First-principles data

Task: estimate the r²SCAN result for CSi5 in P-6m2, No. 187.
Answer: density 2.530 g/cm³, mean distance to the nearest neighbour 2.130 Å, lattice constant a 3.576 Å, lattice constant c 18.07 Å and mean distance from the C site to its 4 nearest neighbours 2.086 Å

Q: What does PBEsol give for Ru4N3 in I4/mmm?
A: The volume is 10 Å³/atom.

Q: What does MACE-MPA-0 (machine-learned potential) give for ScOH in Fddd, No. 70 (lattice parameters set to InOH values)?
A: The shear modulus (Hill average) is 48.10 GPa and the Young's modulus (Hill average) is 113.8 GPa.

Q: What does GW (G0W0 from LDA) give for SrTiO3 in P4mm, No. 99?
A: The calculated band gap is 3.5 eV.
Experiment gives SrTiO3 (perovskite) a band gap of 3.2 eV (indirect, approximate).

Q: What does LDA give for galena (PbS) in Fm-3m, No. 225 (initial structure: R3m)?
A: The Poisson's ratio (Hill average) is 0.274, the longitudinal speed of sound in a polycrystal is 3.730 km/s, the transverse speed of sound in a polycrystal is 2.083 km/s and the elastic Debye temperature is 236.2 K.
Experimentally, PbS (Fm-3m) has a Poisson's ratio of 0.28 (galena, isotropic mean value for mineral), a longitudinal speed of sound of 3450 m/s (300 K, ultrasonic pulse-echo), a transverse speed of sound of 1.9 km/s (300 K, ultrasonic pulse-echo) and a Debye temperature of 229 K (from elastic constants).

Task: estimate the LDA result for Si3Ge2 in R-3m, No. 166.
Answer: energy of formation 0.5 eV/atom

Q: What does PBEsol give for antiperovskite MgCCo3 in Pm-3m?
A: The energy of formation is -0.1 eV/atom.

Q: What does PBEsol give for In3ScO6 in R-3 (R-3 order with 50% unlike pairs)?
A: The energy of formation is -2.1 eV/atom.

Task: estimate the LDA result for Fe5Co3 in Im-3m, No. 229.
Answer: density of states within about 0.2 eV of the Fermi level 0.683 states/eV per atom, spin polarisation near the Fermi level -36.22 % and largest spin moment on one atom 2.595 μB

Task: estimate the PET-OMAD-S (machine-learned potential) result for SiGe in P6_3/mmc, No. 194.
Answer: shear modulus (Hill average) 46.45 GPa, Young's modulus (Hill average) 116.0 GPa, elastic constant C11 143.7 GPa, elastic constant C12 53.10 GPa, elastic constant C13 35.44 GPa and elastic constant C33 158.4 GPa

Task: estimate the PBE result for NiHfO3 in R-3, No. 148 (alternating spin-up and spin-down (10-10) planes).
Answer: volume 11 Å³/atom

Q: What does GFN1-xTB (tight binding) give for Ga3PAs2 in P6_3mc, No. 186 (ε_biax = +1.6% in the (10-10) plane, all other strains zero)?
A: The energy relative to the unstrained cell is 5.285 meV/atom and the mean in-plane stress, positive in tension is 2.176 GPa.

Task: estimate the PBE+D3 result for a sheet of Al2SeS (-0.75% biaxial strain in its plane).
Answer: energy relative to the unstrained cell 1.096 meV/atom and mean in-plane stress, positive in tension -0.767 N/m

Q: What does PBEsol give for In2TeS in Fmmm (+1% biaxial strain in the (010) plane)?
A: The energy relative to the unstrained cell is 0.947 meV/atom and the mean in-plane stress, positive in tension is 0.535 GPa.

Task: estimate the PBEsol result for Ga4N2PAs in Pm, No. 6 ((010) biaxial strain, ε = +1.6%).
Answer: density of states within about 0.2 eV of the Fermi level 0.116 states/eV per atom, energy relative to the unstrained cell 5.134 meV/atom and mean in-plane stress, positive in tension 3.068 GPa

Q: What does PBE+rVV10L give for WSeTe in P3m1 (-3.6% biaxial strain in the (0001) plane, other dimensions held)?
A: The calculated band gap is 0.2 eV.

Q: What does MACE-MPA-0 (machine-learned potential) give for corundum-type Mg4Ta2O9 ((11-20) biaxial strain, ε = -2.4%)?
A: The energy relative to the unstrained cell is 12.00 meV/atom and the mean in-plane stress, positive in tension is -7.388 GPa.

Q: What does PBE give for ZrTiSi4 in Amm2, No. 38?
A: The density of states within about 0.2 eV of the Fermi level is 0.228 states/eV per atom.

Q: What does EAM (force field) give for AgCuPt in P3m1, No. 156?
A: The bulk modulus is 147 GPa.

Q: What does PBE give for Ga4AlAs5 in R3m?
A: The hole mass (harmonic mean over directions) is 0.065 m_e.

Q: What does PET-OMAD-S (machine-learned potential) give for ZnTlGaO4 in R3m, No. 160 (+1% axial strain in the [11-20] direction)?
A: The volume is 12 Å³/atom.

Task: estimate the LDA result for a two-dimensional structure of NiCl2.
Answer: calculated band gap 0.8 eV

Task: estimate the PBEsol result for NaBiNb2O6 in P4mm (on the lattice of NaBiZr2O6).
Answer: density of states within about 0.2 eV of the Fermi level 0.544 states/eV per atom

Task: estimate the spline MEAM (force field) result for open-framework Si (Si24) in Cmcm.
Answer: volume 21 Å³/atom
Experiment gives Si (Fd-3m) a volume of 20.02 Å³/atom (298 K, diffraction).

Q: What does PBE give for MoMnN in Fdd2, No. 43?
A: The net moment is 0.7 μB/atom.

Q: What does PBEsol give for CrN in I4/mmm, No. 139 (+2.4% shear, axes [100] and [001])?
A: The largest spin moment on one atom is 1.869 μB, the energy relative to the unstrained cell is 1.321 meV/atom and the shear stress is 2.074 GPa.
In experiments on unstrained CrN (orthorhombic, Pnma), the ordered moment is 2.4 μB (for Cr).

Q: What does LDA give for Ga4TeSeS2 in P3m1, No. 156 (ε_biax = +1.6% in the (0001) plane, all other strains zero)?
A: The calculated band gap is 0.2 eV.

Q: What does SevenNet-0 (machine-learned potential) give for ZnGaAlSe4 in I-4, No. 82?
A: The volume is 25 Å³/atom.

Q: What does PBE+D3(BJ) give for In2GaAs2Sb in Cm, No. 8 (remark: doubtful: it includes the strain energy of another functional's geometry)?
A: The energy of formation is -0.1 eV/atom.

Task: estimate the Stillinger-Weber (force field) result for HgCdSTe in R3m, No. 160.
Answer: elastic constant C44 19.69 GPa

Task: estimate the PBE result for rutile GeO2 in P42/mnm (at 5 GPa).
Answer: static permittivity 14
As measured, GeO2 (P42/mnm) at ambient pressure has a static permittivity of 14.5 (single crystal, in the basal plane, infrared reflectance).

Task: estimate the PBE result for Ca2TiNbO6 in P4/mmm (remark: doubtful: it includes the strain energy of another functional's geometry).
Answer: energy of formation -2.9 eV/atom